Simulation summary

Au2Al2Se3S in P1 was studied in PBEsol, where its average electron effective mass equals 0.19 m_e. Within LDA, KNaCa2F2Br4 in Amm2 is found to have an average electron effective mass of 0.37 m_e. Within HSE06+D3(BJ), Hg3Sb2Cl2 in P-1 is found to have an average electron effective mass of 0.11 m_e. Al3VO4Cl4 in Fmm2 was studied in r2SCAN+D3(BJ) (remark: doubtful), where its average electron effective mass equals 6.39 m_e. Within HSE06, Sr2SnS3 in C2/c is found to have an average electron effective mass of 0.38 m_e. Within r2SCAN+D4, AuCuGa2O4 in P-6m2 is found to have an average electron effective mass of 0.45 m_e. Fr2NaGaF6 in Fm-3m was studied in mTASK, where its average electron effective mass equals 0.63 m_e. Cd2SnO4 in C2/m was studied in optB88-vdW, where its average electron effective mass equals 0.20 m_e. Measurements on Cd2SnO4 (alloy, Fd-3m) find an electron mass of 0.35 m_e (film, Drude fit of reflectance and transmittance). Ca2AgInTe4 in I-42m was studied in r2SCAN+D4, where its average electron effective mass equals 0.22 m_e. Within PBEsol, As4O7 in P-1 is found to have an average electron effective mass of 1.48 m_e. Within HSE06, TiRhCuSn in F-43m (remark: doubtful: the gap is so narrow that the bands may be inverted) is found to have an average electron effective mass of 1.17 m_e. Within PBEsol, BeZnCd2S4 in P-42m is found to have an average electron effective mass of 0.19 m_e. Ga3AlP3N in R3m was studied in N12 (remark: doubtful: the gap is so narrow that the bands may be inverted), where its average electron effective mass equals 0.14 m_e. KRbNa2ZrS3Se in Cm was studied in r2SCAN, where its average electron effective mass equals 0.70 m_e. Within HSE12s, BaSrMnTeO6 in F-43m (remark: not the ground state) is found to have an average electron effective mass of 0.34 m_e. Li4HgN2 in R-3m was studied in TM, where its average electron effective mass equals 0.51 m_e.